Calculated properties

1. ScZr₄N₄ (space group #87): HSE06 computed energy gap 0.00 eV
2. TaNi₂Zn (space group #123): r2SCAN θ_D from elastic constants 365.0 K
3. YTaGe (space group P4/nmm): PBEsol formation energy from the elements -0.65 eV atom⁻¹
4. post-perovskite MgGeO₃, substitutional Ti impurity at the Mg site, 1 in 6: vdW-DF-C09 (remark: doubtful: the moment doesn't fit the electron count, so bands are partly filled on this k-mesh) computed largest gap near E_F 2.598 eV, computed energy gap between occupied and unoccupied states 0.000 eV [measured: undoped MgGeO3 (Pbca): optical gap 5.68 eV (polycrystal, 295 K, diffuse reflectance)]